Simulation summary

MnCo2Mg3 (space group P4/mmm) by PBEsol+DMFT -> largest persistent d-electron local moment in the paramagnet 3.567 Bohr magnetons, largest unscreened (instantaneous) d-shell local moment 3.662 Bohr magnetons
Pd by DFT-r2SCAN (remark: doubtful) -> electronic DOS in a window of about ±0.2 eV centered on the Fermi energy 2.161 states/eV per atom
1T-SnSe2 (space group P-3m1) by r2SCAN+D3(BJ) -> V/N 26.3 A^3/atom; vs lab value: volume 25.73 Å³/atom (diffraction)
Ni3Ag2Cu2 (space group C2/m) by DFT-PBEsol -> average of the 12 shortest interatomic distances from the Ni site 2.528 Å
RbKCdO$_{2}$ (space group I4mm, no. 107), (001) biaxial strain, ε = -3% by DFT-HSE06 -> strain along the (001) plane normal 1.936 %
MgSnF$_{6}$ (space group P4/mmm, no. 123), P4/mmm site ordering, fraction of unlike pairs = 33% by DFT-PBEsol -> configurational energy (Fm-3m ordering taken as zero) 257.3 meV per atom
Ge$_{2}$H$_{4}$O$_{2}$SSe (space group Pc, no. 7), at 2 gigapascals by DFT (LDA) -> computed E$_{g}$ (direct) 2.526 eV
Hf$_{2}$Ge (space group I4/mcm, no. 140), (110) biaxial strain, ε = -1.6% by HISS+SOC -> computed E$_{gap}$ 0.00 eV; vs lab value: unstrained Hf2Ge (I4/mcm): band gap 0 eV (metallic, no gap)
Pt$_{3}$AgCu$_{4}$ (space group Pmm2, no. 25), uniaxial [010] strain of -3%, laterally clamped by DFT-HSE06 -> computed E$_{gap}$ 0.00 eV
NbRu2Fe (space group P4/mmm) by rVV10 (remark: without LO-TO splitting) -> ω$_{max}$(Γ) 240 cm-1
3R delafossite YCuO$_{2}$, (10-10) biaxial strain, ε = +2.4% by QSGW -> computed E$_{gap}$ 5.13 eV; vs lab value: unstrained YCuO2 (phase not stated): optical gap 3.5 eV
ilmenite-type ZnSnO$_{3}$, [0001] axis strained uniaxially by -2% by DFT-r2SCAN -> m$_{h}$* (harmonic average over directions) 2.884 m₀, E$_{strain}$ 2.838 meV per atom, stress along the uniaxial loading direction (positive for tension) -3.745 GPa
Hf$_{2}$InTe$_{4}$ (space group P2/m, no. 10), [010] axis strained uniaxially by +3% by DFT-PBEsol -> electronic DOS in a window of about ±0.2 eV centered on the Fermi energy 0.413 states/eV per atom, E$_{strain}$ 4.392 meV per atom, stress along the uniaxial loading direction (positive for tension) 1.525 GPa
TiRh$_{6}$Al$_{5}$ (space group Cmmm, no. 65) by DFT-r2SCAN -> V/N 13.5 A^3/atom
Lu$_{2}$Te$_{3}$ (space group R-3m, no. 166) by rev-vdW-DF2 (remark: doubtful) -> m$_{h}$* (harmonic average over directions) 0.281 m₀
SrNiP6 (space group C2/m) by DFT-HSE06 -> computed E$_{g}$ (direct) 0.917 eV
Fe$_{7}$Ni (space group Fm-3m, no. 225) by DFT-r2SCAN (remark: not the ground state) -> E$_{form}$ 0.07 eV/atom
Mo$_{2}$RhAg$_{5}$ (space group Amm2, no. 38) by DFT-HSE06 (remark: doubtful: it includes the strain energy of another functional's geometry) -> E$_{form}$ 0.67 eV/atom
Ni2GeO4 (space group Fd-3m), at 2.5 GPa by DFT-HSE06 -> V/N 9.8 A^3/atom
A15 V$_{3}$Au by PBEsol+DMFT -> largest persistent d-electron local moment in the paramagnet 0.539 Bohr magnetons, largest unscreened (instantaneous) d-shell local moment 1.996 Bohr magnetons, ratio of the quasiparticle effective mass to the band mass 1.527
3C-SiC (space group F-43m, no. 216) by PET-OMAD-S (machine-learned potential) -> V/N 10.3 A^3/atom; vs lab value: volume 10.35 Å³/atom (diffraction)
CaSc$_{2}$O$_{4}$ (space group Pnma, no. 62), [010] axis strained uniaxially by +1.5% by DFT-r2SCAN -> CBM effective mass 1.01 m₀
Nb$_{3}$MoN$_{3}$ (space group Immm, no. 71) by SevenNet-l3i5 (machine-learned potential) -> bulk modulus K 294 GPa
N (space group P42/mnm) by sX-LDA -> computed E$_{g}$ (direct) 9.114 eV; vs lab value: N2 (Pa-3): optical gap 8.5 eV (film, 6 K, VUV absorption)